Calculated properties

- hexagonal Mg3BiPAs2 (P-6m2), at 1 GPa: PET-OMAD-S+D3(BJ) (machine-learned potential) (remark: without LO-TO splitting) highest-frequency Γ mode without LO–TO splitting 436 cm-1
- tetragonal lithium indium oxide, biaxially strained by +1.2% in the (001) plane: PBE (remark: without LO-TO splitting) highest-frequency Γ mode without LO–TO splitting 501 cm-1
- orthorhombic Ta5VC6 (Pmmm): PET-MAD-S 1.6 (machine-learned potential) (remark: without LO-TO splitting) highest-frequency Γ mode without LO–TO splitting 638 cm-1
- tetragonal niobium phosphide (I4_1md), biaxially strained by +1% in the (001) plane: PBEsol (remark: without LO-TO splitting) highest-frequency Γ mode without LO–TO splitting 388 cm-1; vs measured: unstrained NbP (I41md): highest zone-centre phonon = 391 cm⁻¹ (single crystal, Raman at room temperature)